Computed values

1. Cr1 Cs1 O3 Rb2 (P2₁3): PBE+U unit-cell parameter a 8.941 Å
2. Ge3 O8 Ti1 (C2/m), (010) biaxial strain, ε = -1%: r2SCAN meta-GGA unit-cell parameter a 8.825 Å, lattice parameter b 5.855 Å, c-axis length 4.416 Å, ρ_calc 5.731 g cm⁻³, average nearest-neighbour interatomic distance 1.888 Å, shortest O–X distance (X in the first shell) 1.878 Å
3. N6 Nb3 Ta2 Ti1 (P3m1), (0001) biaxial strain, ε = -0.8%: r2SCAN meta-GGA unit-cell parameter a 2.918 Å, c-axis length 17.14 Å, ρ_calc 10.15 g cm⁻³, average nearest-neighbour interatomic distance 2.202 Å, shortest Ta–X distance (X in the first shell) 2.192 Å, largest Ta–ligand distance in the first coordination shell 2.222 Å
4. Bi1 O3 Sb1 (R-3): r2SCAN meta-GGA unit-cell parameter a 6.377 Å, c-axis length 13.60 Å, ρ_calc 7.879 g cm⁻³, average nearest-neighbour interatomic distance 2.101 Å
5. In1 Na3 (I4/mmm), under an applied pressure of 2 GPa: DFT (PBEsol) unit-cell parameter a 4.666 Å, c-axis length 9.469 Å, ρ_calc 2.961 g cm⁻³, average nearest-neighbour interatomic distance 3.299 Å, shortest Na–X distance (X in the first shell) 3.299 Å, largest Na–ligand distance in the first coordination shell 3.324 Å
6. thiospinel CuIr₂S₄ (Fd-3m): DFT (PBE) unit-cell parameter a 9.931 Å, ρ_calc 7.815 g cm⁻³, average nearest-neighbour interatomic distance 2.347 Å, shortest S–X distance (X in the first shell) 2.333 Å, largest S–ligand distance in the first coordination shell 2.382 Å; vs measured: a = 9.847 Å (cuproiridsite), density 7.84 g/cm³ (cuproiridisite)
7. KTaO3 (Pm-3m), +0.8% biaxial strain in the (111) plane: DFT (PBEsol) unit-cell parameter a 4.004 Å, ρ_calc 6.936 g cm⁻³, average nearest-neighbour interatomic distance 2.165 Å, shortest K–X distance (X in the first shell) 2.817 Å, largest K–ligand distance in the first coordination shell 2.845 Å, out-of-plane strain ε⊥ for the (111) orientation -0.653 %; vs measured: unstrained KTaO3 (cubic perovskite, Pm-3m): a = 3.989 Å; unstrained KTaO3 (perovskite type, Pm-3m): density 7.013 g/cm³ (X-ray cell volume)
8. ErCoO3 (Pnma): PBE+U unit-cell parameter a 5.458 Å, lattice parameter b 7.366 Å, c-axis length 5.121 Å; vs measured: a = 5.419, b = 7.352, c = 5.121 Å (diffraction, on the paper's own axes)
9. L21 YAu₂In: DFT (PBE) unit-cell parameter a 7.003 Å, ρ_calc 11.56 g cm⁻³, average nearest-neighbour interatomic distance 3.032 Å; vs measured: a = 6.893 Å (Heusler type, 298 K, cubic cell doubled relative to CsCl cell)
10. O4 Ru1 W1 (Cmmm), (010) biaxial strain, ε = -1%: DFT (PBE) unit-cell parameter a 6.749 Å, lattice parameter b 6.937 Å, c-axis length 2.802 Å, ρ_calc 8.833 g cm⁻³, average nearest-neighbour interatomic distance 1.968 Å, shortest O–X distance (X in the first shell) 1.922 Å
11. NaCl-type yttrium monotelluride: DFT (PBE) unit-cell parameter a 6.168 Å, ρ_calc 6.129 g cm⁻³, average nearest-neighbour interatomic distance 3.084 Å; vs measured: a = 6.093 Å
12. molybdenum phosphide (MoP) (P6₃/mmc), +3% [1-100] uniaxial strain: DFT (PBEsol) unit-cell parameter a 3.271 Å, c-axis length 12.64 Å, ρ_calc 7.335 g cm⁻³, average nearest-neighbour interatomic distance 2.440 Å, shortest P–X distance (X in the first shell) 2.435 Å, largest P–ligand distance in the first coordination shell 2.466 Å; vs measured: unstrained MoP (hexagonal, P-6m2): density 7.34 g/cm³ (298 K)
13. Cu4 Pt1 (R-3m), (0001) biaxial strain, ε = +0.5%: r2SCAN meta-GGA unit-cell parameter a 2.649 Å, c-axis length 31.12 Å, ρ_calc 11.83 g cm⁻³, average nearest-neighbour interatomic distance 2.536 Å, shortest Cu–X distance (X in the first shell) 2.507 Å, largest Cu–ligand distance in the first coordination shell 2.676 Å
14. V₅B₂Si T2 phase, +1% [110] uniaxial strain: r2SCAN meta-GGA unit-cell parameter a 5.777 Å, c-axis length 10.68 Å, ρ_calc 5.677 g cm⁻³, average nearest-neighbour interatomic distance 2.179 Å, shortest V–X distance (X in the first shell) 2.225 Å, largest V–ligand distance in the first coordination shell 2.669 Å; vs measured: unstrained V5B2Si (I4/mcm): a = 5.81, c = 10.79 Å (diffraction)
15. cubic perovskite strontium titanate, -0.8% [111] uniaxial strain: DFT (PBEsol) unit-cell parameter a 3.891 Å, ρ_calc 5.174 g cm⁻³, average nearest-neighbour interatomic distance 2.105 Å, shortest O–X distance (X in the first shell) 1.945 Å, largest O–ligand distance in the first coordination shell 1.945 Å, average Poisson strain 0.200 %; vs measured: unstrained SrTiO3 (Pm-3m): density 5110 kg/m³, or 5.11 g/cm³ (298 K); unstrained SrTiO3 (cubic, Pm-3m): a = 3.9 Å
16. Co2 Rh1 (P-6m2), -2% [0001] uniaxial strain: DFT (PBE) unit-cell parameter a 2.626 Å, c-axis length 24.32 Å, ρ_calc 10.09 g cm⁻³, average nearest-neighbour interatomic distance 2.490 Å, shortest Rh–X distance (X in the first shell) 2.573 Å, largest Rh–ligand distance in the first coordination shell 2.626 Å
17. Cd1 Mg2 Te5 Zn2 (Imm2), (010) biaxial strain, ε = +1.5%: r2SCAN meta-GGA unit-cell parameter a 4.535 Å, lattice parameter b 4.422 Å, c-axis length 32.40 Å, ρ_calc 4.752 g cm⁻³, average nearest-neighbour interatomic distance 2.743 Å, shortest Te–X distance (X in the first shell) 2.681 Å
18. manganese aluminum boride MAB phase: DFT (PBEsol) unit-cell parameter a 2.872 Å, lattice parameter b 11.00 Å, c-axis length 2.797 Å, ρ_calc 5.957 g cm⁻³, average nearest-neighbour interatomic distance 1.992 Å; vs measured: a = 2.92, b = 11.08, c = 2.89 Å (diffraction, on the paper's own axes)
19. In4 S1 Te3 (Cmmm), (001) biaxial strain, ε = +1.6%: DFT (PBE) unit-cell parameter a 7.229 Å, lattice parameter b 12.31 Å, c-axis length 11.85 Å, ρ_calc 5.506 g cm⁻³, average nearest-neighbour interatomic distance 2.954 Å, shortest In–X distance (X in the first shell) 2.536 Å
20. Sc3InAlN5 (Cm): r2SCAN meta-GGA unit-cell parameter a 9.950 Å, lattice parameter b 4.495 Å, c-axis length 7.003 Å, ρ_calc 5.173 g cm⁻³, average nearest-neighbour interatomic distance 2.143 Å, lattice parameter β (conventional cell) 134.7 degrees
21. Ca1 Fe2 Mg2 O5 (Cm): PBE+U unit-cell parameter a 9.806 Å, lattice parameter b 4.508 Å, c-axis length 6.946 Å, lattice parameter β (conventional cell) 134.8 degrees
22. MgSnTa2O8 (Amm2), -0.5% biaxial strain in the (010) plane: DFT (PBE) unit-cell parameter a 6.328 Å, lattice parameter b 5.701 Å, c-axis length 9.336 Å, ρ_calc 6.240 g cm⁻³, average nearest-neighbour interatomic distance 1.930 Å, shortest Ta–X distance (X in the first shell) 1.838 Å
23. simple cubic tin, under an applied pressure of 0.5 GPa: DFT (PBE) unit-cell parameter a 3.080 Å, ρ_calc 6.745 g cm⁻³, average nearest-neighbour interatomic distance 3.080 Å, minimum Sn–neighbor distance d_min 3.080 Å; vs measured: Sn (white (β), I41/amd) at ambient pressure: density 7.28 g/cm³ (298 K)
24. SnPbS2 (P4/mmm): DFT (PBEsol) unit-cell parameter a 4.122 Å, c-axis length 5.824 Å, ρ_calc 6.545 g cm⁻³, average nearest-neighbour interatomic distance 2.912 Å, shortest Pb–X distance (X in the first shell) 2.912 Å, largest Pb–ligand distance in the first coordination shell 2.915 Å; vs measured: SnPbS2 (teallite, GeS type, Pnma): density 6.501 g/cm³ (298 K, X-ray diffraction)